{"compound": "cubic ordered Ta0.25Nb0.75C", "space_group": "No. 221", "method": "GGA-PBE", "bulk modulus [GPa]": 307}
{"compound": "monoclinic AuLiTe4 (010)", "space_group": "No. 13", "system": "4.4 Å film", "method": "GGA-PBEsol", "electron affinity [eV]": 4.15}
{"compound": "Zn5S2Se2Te", "space_group": "I-4m2", "method": "GGA-PBE", "lattice constant a [Å]": 4.050, "lattice constant c [Å]": 28.38, "density [g/cm³]": 4.828, "mean distance to the nearest neighbour [Å]": 2.453, "shortest distance between two atoms [Å]": 2.395}
{"compound": "ZrTiSi4", "space_group": "F222", "system": "(110) surface, 8.6 Å film", "method": "GGA-PBE", "mean distance to the nearest neighbour [Å]": 2.543, "distance between the film's outermost nuclei [Å]": 7.719, "shortest distance between two atoms [Å]": 2.450}
{"compound": "1T-PtSe2", "system": "2D slab, 5 layers", "method": "rev-vdW-DF2", "work function [eV]": 4.83}
{"compound": "monoclinic Ni3In2Sb2", "space_group": "No. 8", "system": "Co-on-Ni substitution (CoNi) (next to 3 In, 2 Ni and 3 Sb), 16.7% Co", "method": "r²SCAN", "density of states within about 0.4 eV of the Fermi level [states/eV per atom]": 0.519}
{"compound": "beta-Si3N4 (0001)", "system": "7.3 Å film", "observed": "bulk Si3N4 (cubic spinel, Fd-3m): band gap = 4.8 eV (powder, soft X-ray absorption and emission spectroscopy)", "method": "HSE06@PBE", "calculated smallest direct gap [eV]": 3.213}
{"compound": "monoclinic BiAs (100)", "space_group": "No. 12", "system": "10.8 Å film", "method": "GGA-PBEsol", "work function [eV]": 4.31}